Compound, Symmetry, Case, expt., Functional, Remark, Result
monoclinic Ca4H6BrCl, "C2/m, No. 12", +0.75% equibiaxial strain in (010), -, PBEsol, -, theoretical VBM–CBM gap 1.36 eV
orthorhombic Ge3Pb2C3, "Fmm2, No. 42", -, -, r2SCAN, -, E_f 0.92 eV per atom
orthorhombic tantala, "Cmmm, No. 65", +0.8% equibiaxial strain in (010), "unstrained Ta2O5 (Amm2): band gap = 4.0 eV (powder, diffuse reflectance)", HSE06, -, theoretical VBM–CBM gap 3.57 eV
tetragonal TiPdCuAu intermetallic, "I-4m2, No. 119", -, -, PBEsol+SOC, -, net magnetic moment μ 0.11 μ_B/atom
monoclinic calcium magnesium nitride (Ca3Mg3N4), "C2, No. 5", -, -, LDA, doubtful: it includes the strain energy of another functional's geometry, E_f -0.98 eV per atom
PbMg4TeS2Se2, Cm, -, -, r2SCAN, -, "hole effective mass (harmonic mean over directions) 0.546 m₀; highest phonon frequency at q = 0 for the cell used in the calculation 318.8 cm^-1; E_mix (ref. PbMg4S3Se2 and PbMg4Te3Se2, both C2/m) 2.829 meV/atom"
trigonal Ga4N3As, "P3m1, No. 156", "+3% biaxial strain parallel to (10-10), zero out-of-plane strain", -, PBEsol, -, electron-phonon coupling constant λ 0.319; electron MFP at 300 K 14.68 nm
monoclinic AuPS2, "Cm, No. 8", +1.6% uniaxial deformation along [001], -, PBEsol+D3(BJ), -, volume per atom 20.0 Å³ per atom
rhombohedral Ba2AuCu intermetallic, "R3m, No. 160", "ε = +2.4% along [1-100], all other strain components zero", -, r2SCAN, -, mean density of states in a window of roughly ±0.2 eV centred on E_F 0.641 states/eV per atom; average band velocity magnitude at E_F 3.608 10⁵ m/s; strain energy per atom 3.083 meV/atom; uniaxial stress (tension positive) 1.053 GPa
YSc2InN, P4/mmm, -, -, PBEsol, -, bulk elastic modulus 106 GPa
orthorhombic gallium aluminum nitride (GaAl3N4), "Amm2, No. 38", -1% equibiaxial strain in (001), -, HSE06+BSE, -, refractive index at λ = 589 nm from the Bethe–Salpeter equation 2.317
tetragonal cadmium mercury zinc selenide (CdHgZn2Se4), "I-4, No. 82", -, -, PBEsol, -, "hole effective mass (harmonic mean over directions) 0.105 m₀; isotropic shear modulus μ (Hill approximation) 20.92 GPa; isotropic Young's modulus in the Voigt–Reuss–Hill (VRH) scheme 56.02 GPa; highest phonon frequency at q = 0 for the cell used in the calculation 218.2 cm^-1; E_mix (ref. CdZnSe2 and HgZnSe2, both I-42d) 0.328 meV/atom; ν_H 0.339"
orthorhombic Mg3Pd3Zn2 intermetallic, "Immm, No. 71", -, -, r2SCAN, -, theoretical VBM–CBM gap 0.00 eV
tetragonal InK5O2S, "P4/mmm, No. 123", -, -, HSE06, -, volume per atom 29.4 Å³ per atom
hexagonal AlCu intermetallic, "P6/mmm, No. 191", -, -, WC, -, mean density of states in a window of roughly ±0.2 eV centred on E_F 0.309 states/eV per atom
monoclinic gallium(II) selenide, "C2/m, No. 12", -, -, PET-OMat-S+D3(BJ) (machine-learned potential), -, highest phonon frequency at q = 0 for the cell used in the calculation 299.6 cm^-1